Computed values

Co (space group Fm-3m) was studied in GGA-PBEsol, where its C12 equals 195.5 GPa, its C44 equals 167.9 GPa and its maximum local spin moment equals 1.706 μ_B. Experiment gives it a C12 of 160 GPa (298 K) and a C44 of 92 GPa (298 K). Experiment gives Co (cubic close-packed (fcc), nanocrystalline, Fm-3m) an ordered moment of 1.8 μB (film, 21.6 nm, for Co, 300 K, SQUID magnetometry).

Ni (space group Fm-3m) was studied in r²SCAN, where its C12 equals 171.8 GPa, its C44 equals 147.6 GPa, its maximum local spin moment equals 0.821 μ_B, its Poisson's ratio (Hill) equals 0.286, its longitudinal wave velocity of the polycrystalline aggregate equals 6.263 km/s and its polycrystalline shear wave velocity equals 3.430 km/s. Experiment gives it a C12 of 154.8 GPa (single crystal, 4 K, 10 MHz pulse-echo), a C44 of 124.2 GPa (fcc), an ordered moment of 0.62 μB (for Ni, neutron scattering), a Poisson's ratio of 0.306 (293 K), a longitudinal speed of sound of 6040 m/s (298 K) and a transverse speed of sound of 3 km/s (approximate).